DFT (LDA) gives the MgHf$_2$O$_5$ (001) surface in No. 63 (slab thickness = 15.5 Å) an electron affinity (EA) of 2.13 eV. PET-OMat-S (machine-learned potential) predicts that the ThCr2Si2-type CeNi$_2$As$_2$ (100) surface (slab thickness = 8.0 Å) has a γ$_{surf}$ of 1.07 J m-2. DFT-r2SCAN predicts that the (100) surface of ScPO4 in I-4 (5.7 Å film) has a valence band maximum below the vacuum level of 8.07 eV. MACE-MPA-0 (machine-learned potential) gives a neutral S-on-Te antisite (site 1 of 2) in Sn4SSeTe2 in P2/m (under -1.5% of biaxial strain in the (001) plane (on the ordered crystal's own axes), 32-atom cell, from the pure elements) a defect formation enthalpy ΔH$_f$ of -0.13 eV. Tersoff (force field) gives Si7Ge in P-43m a bulk modulus K of 95 GPa. DFT-r2SCAN gives a neutral Sb-on-Ga antisite (site 1 of 3) in Ga3Al2As4Sb in Cm (30-atom cell) (remark: doubtful) a total spin moment per cell of 0.222 Bohr magnetons and a largest atomic spin magnetic moment of 0.029 Bohr magnetons. DFT (LDA) predicts that a slab cut parallel to the (0001) plane of Ni$_2$In$_3$ (about 10 Å thick, with aluminum in place of the outermost indium) has an average nearest-neighbour interatomic distance of 2.487 Å, a separation of the outermost nuclei along the surface normal of 8.325 Å and a nearest-neighbour distance from a substitution site to the rest of the slab of 2.361 Å. DFT-HSE06 gives YSc3InN5 in Cm a calculated band-gap energy of 1.75 eV. PBEsol+D3(BJ) gives an arsenic-for-phosphorus substitution (As$_{\mathrm{P}}$) (next to 4 Ga) in Ga$_2$AlB$_2$P$_5$ in No. 8 (1/15 substitution) a calculated width of the largest electronic gap close to E$_F$ of 0.617 eV and a calculated energy separation between the highest filled and lowest empty states of 0.617 eV. DFT-r2SCAN predicts that a neutral Pd vacancy in K2PdCl4 in P4/mmm (under +0.75% of biaxial strain in the (001) plane, 28-atom cell) has a total spin moment per cell of 2 Bohr magnetons and a largest atomic spin magnetic moment of 0.229 Bohr magnetons. PBE+D3(BJ) predicts that a two-dimensional structure of TiPBr in No. 59 (1L nanosheet) has an electron work function of 5.45 eV. r²SCAN+D3(BJ) predicts that N substituting for O (site 3 of 4) in ZnSiO3 in Imm2 (1 in 30) (remark: doubtful: it includes the strain energy of another functional's geometry) has an energy of substitution of 4.40 eV. DFT-PBE predicts that a neutral nitrogen vacancy defect (v$_{\mathrm{N}}$) (site 6 of 6) in W$_3$Mo$_5$N$_8$ in No. 8 (relative to the pure elements, supercell of 32 atoms) has a defect formation enthalpy ΔH$_f$ of 1.57 eV. PBE+D3(BJ) predicts that a two-dimensional structure of HfZrTiSe$_6$ in No. 146 (1L nanosheet) has an average nearest-neighbour interatomic distance of 2.603 Å, a separation of the outermost nuclei along the surface normal of 3.160 Å and a unit-cell parameter a of 6.344 Å. PET-MAD-S 1.6 (machine-learned potential) predicts that the Sc$_3$In$_2$N$_5$ (100) surface in No. 12 (slab thickness = 18.6 Å) has a γ$_{surf}$ of 3.07 J m-2. DFT-PBEsol gives a two-dimensional structure of Sn$_2$Ge$_2$Se$_7$O a DOS near E$_F$ (about ±0.4 eV) of 0.197 states/eV per atom. revPBE gives the (100) surface of Sc3In2AlN6 in C2/m (9.5 Å film) a valence band maximum below the vacuum level of 3.62 eV. RPBE gives the Co$_3$Mn (111) surface in No. 221 (slab thickness = 3.9 Å) (remark: doubtful: it includes the strain energy of another functional's geometry) a γ$_{surf}$ of 2.12 J m-2. DFT-PBE gives a neutral manganese vacancy defect (v$_{\mathrm{Mn}}$) in manganese titanate-II (40 atoms per supercell) a total spin moment per cell of 3.002 Bohr magnetons and a largest atomic spin magnetic moment of 4.283 Bohr magnetons. Experiment gives the (10-10) surface of GaN (P63mc) an electron affinity of 4.06 eV ((10-10) face, scanning tunnelling spectroscopy in vacuum). DFT-PBEsol gives the (10-10) surface of wurtzite GaN in P63mc (11.0 Å film) an electron affinity (EA) of 4.14 eV. DFT (LDA) predicts that a (10$\bar{1}$0) slab of Ni$_2$P (dinickel phosphide) in No. 189 (slab thickness = 5.0 Å) has a DOS near E$_F$ (about ±0.2 eV) of 0.567 states/eV per atom. When the (001) surface of TiC (Fm-3m) is measured, the work function is 3.8 eV ((001) face, experiment quoted from Oshima et al.). DFT-r2SCAN gives the rock-salt titanium carbide (001) surface (slab thickness = 10.7 Å) an electron work function of 4.63 eV. r²SCAN+D4 gives In4Al3GaS4Se4 in Pm (remark: doubtful: it includes the strain energy of another functional's geometry) a heat of formation of -0.76 eV/atom. HSE06@PBE predicts that the (010) surface of InGa4P5 in Cm (5.8 Å film) has a calculated minimum direct energy gap of 1.555 eV. PET-MAD-S 1.6 (machine-learned potential) predicts that the LaPd$_2$Si$_2$ (100) surface in No. 139 (slab thickness = 6.5 Å) has a γ$_{surf}$ of 1.42 J m-2. MACE-MPA-0 (machine-learned potential) predicts that Si substituting for As in CuPt-ordered Ga2AsSb in R3m (1 in 7) has an energy of substitution of 0.82 eV. PET-MAD-S 1.6 (machine-learned potential) gives a silver-for-magnesium substitution (Ag$_{\mathrm{Mg}}$) (6-fold site) in α-magnesium bismuthide in No. 164 (1/18 substitution) an energy of substitution of 1.31 eV. DFT-PBEsol predicts that the CoCu (100) surface in No. 12 (slab thickness = 8.2 Å) has a DOS near E$_F$ (about ±0.2 eV) of 0.973 states/eV per atom, an electron spin polarization in an energy window around E$_F$ of -68.20 % and a largest atomic spin magnetic moment of 1.711 Bohr magnetons. DFT (LDA) gives the TiSiC$_2$ (11$\bar{2}$0) surface in No. 160 (slab thickness = 9.5 Å) a valence band maximum below the vacuum level of 4.22 eV. DFT-PBE predicts that the (010) surface of CuAl3 in C2/m (8.3 Å film) has an electron work function of 4.00 eV. DFT-PBEsol gives the PtSeTe (010) surface in No. 8 (slab thickness = 5.9 Å) a γ$_{surf}$ of 0.86 J m-2. PBE+D3(BJ) predicts that a two-dimensional structure of NbSSe in No. 160 (3-layer) has an average nearest-neighbour interatomic distance of 2.506 Å, a separation of the outermost nuclei along the surface normal of 15.36 Å and an avg. interlayer spacing of 6.058 Å.